Simulation summary

We ran r2SCAN+D4 on double perovskite TaYBa2O6 (Fm-3m) and found that its ΔHf is -3.5 eV per atom.
We ran PET-OMAD, harmonic, on a structure that the potential relaxed and DFT didn't on GaAs and found that its long-wavelength transverse optical (TO) phonon frequency is 255 1/cm. As measured, GaAs (F-43m) has a zone-centre TO phonon of 8.06 THz (cubic).
When zircon-type VYbO4 is calculated with optB86b-vdW, the mean atomic volume is 13 A^3/atom. In experiments on it, the volume is 12.87 Å³/atom (diffraction).
We ran DFT-HSE06 on Rb2TeI6 (Fm-3m) and found that its ΔHf is -0.8 eV per atom.
When alpha-Sb2Te3 (structure from r2SCAN with the rVV10 vdW correction) is calculated with QSGW, the calculated direct gap Eg^dir is 0.49 eV.
We ran BLYP on cubic GdN (Fm-3m) and found that its ΔHf is -1.6 eV per atom. Experimentally, GdN (Fm-3m) has a formation enthalpy of -331 kJ/mol (rock salt).
When orthorhombic WAg2O4 (Pnn2) is calculated with PBEsol, harmonic, on the crystal relaxed again in that (remark: without LO-TO splitting), the maximum zone-center phonon frequency (no LO-TO splitting) is 864 1/cm. Experiment gives WAg2O4 (Fd-3m) a highest zone-centre phonon of 912 cm⁻¹ (powder, micro-Raman).
We ran r2SCANh on monoclinic Cu2GeS3 and found that its calculated electronic band gap is 1.2 eV. In the lab, Cu2GeS3 (Cc) shows a band gap of 1.59 eV (exciton photoluminescence).
We ran HSEsol on monoclinic BiBa6B3S12 (P2_1/c) and found that its mean atomic volume is 25 A^3/atom. Measurements on BiBa6B3S12 (P21/c) find a volume of 25.68 Å³/atom (293 K, diffraction).
We ran vdW-DF-cx on orthorhombic CdGdCsSe3 (Cmcm) (remark: in its own antiferromagnetic order) and found that its magnetic moment is 0.0 μB/atom.
We ran DFT (LDA) on akimotoite (MgSiO3) (R-3) and found that its polycrystalline shear modulus G is 134 GPa, its effective isotropic Young modulus Y is 332 GPa, its isotropic Poisson's ratio is 0.243, its elastic constant C11 is 462 GPa, its elastic constant C12 is 156 GPa and its elastic constant C13 is 88.4 GPa. Measurements on MgSiO3 (R-3) find a shear modulus of 132 GPa (ilmenite structure, 298 K, isotropic average), a Poisson's ratio of 0.24 (akimotoite), a C11 of 472 GPa (ilmenite, single crystal), a C12 of 168 GPa (ilmenite structure, 298 K) and a C13 of 78 GPa (single crystal, Brillouin spectroscopy at room conditions). Measurements on MgSiO3 (phase not stated) find a Young's modulus of 90 GPa (ceramic).
We ran r2SCAN, Reuss's bound, as under hydrostatic pressure on sphene (TiCaSiO5) (C2/c) and found that its bulk modulus B is 131 GPa. Measurements on TiCaSiO5 (C2/c) find a bulk modulus of 131.4 GPa (titanite structure, A2/a, isothermal, high-pressure phase, fit to data above 3.6 GPa, K' fixed at 4, high-pressure X-ray diffraction).
When CaCl2-type CaBr2 is calculated with optB86b-vdW, the calculated direct gap Eg^dir is 4.52 eV.
When NaAsSe2 (Pbca) (on the r2SCAN+rVV10 structure) is calculated with HLE17, the calculated electronic band gap is 1.4 eV. As measured, NaAsSe2 (Pc) has a band gap of 1.75 eV (powder, optical absorption edge).
When orthorhombic CuMg2 (Fddd) is calculated with BEEF-vdW, the ΔHf is -0.1 eV per atom. In experiments on it, the formation enthalpy is -29.5 kJ/mol (orthorhombic, 298 K).
When pyrite-type NiSe2 is calculated with AM05, the lattice constant a is 5.821 Å. Experimentally, it has a = 5.96 Å (powder).
When hexagonal Sn3Zr5 (P6_3/mcm) is calculated with vdW-DF-cx, the lattice constant a is 8.452 Å and the length of lattice vector c is 5.734 Å. In experiments on Sn3Zr5 (P63/mcm), a = 8.461, c = 5.777 Å (hexagonal Mn5Si3-type, powder XRD Rietveld refinement).
We ran revPBE+D3 on rhombohedral B4C (R-3m) (remark: of the electrons alone, at long wavelengths) and found that its refractive index (RI) is 2.89 and its refractive index anisotropy (Δn) is 0.291. As measured, it has a refractive index of 3.19 (at 18500 nm).
We ran RPBE on hexagonal Ni5Pr (P6/mmm) (remark: 4f moments left out) and found that its magnetic moment is 0.3 μB/atom.
When tetragonal CoZr2 (I4/mcm) is calculated with PET-OMATPES (a learned potential that was trained on r2SCAN), at its own relaxed structure and not DFT's, the ΔHf is -0.2 eV per atom. Experiment gives CoZr2 (I4/mcm) a formation enthalpy of -79.3 kJ/mol (by direct synthesis calorimetry).
When LiNO3 (R-3c) is calculated with rVV10, the ΔHf is -1.1 eV per atom. Measurements on it find a formation enthalpy of -482.9 kJ/mol, or -1.001 eV/atom (298.15 K, National Bureau of Standards evaluation of thermochemical measurements).
We ran QSGW with the vertex on rhombohedral CsGeBr3 (R3m) (on the r2SCAN+rVV10 structure) and found that its calculated electronic band gap is 2.4 eV.
We ran DFT-r2SCAN on alpha-SbO2 and found that its lattice constant a is 5.458 Å, its unit-cell edge length b is 4.839 Å and its length of lattice vector c is 11.852 Å. In the lab, SbO2 (Pna21) shows a = 5.456, b = 4.814, c = 11.787 Å (diffraction, on the paper's own axes).
When zinc-blende BeS is calculated with HSEsol, the calculated direct gap Eg^dir is 6.75 eV.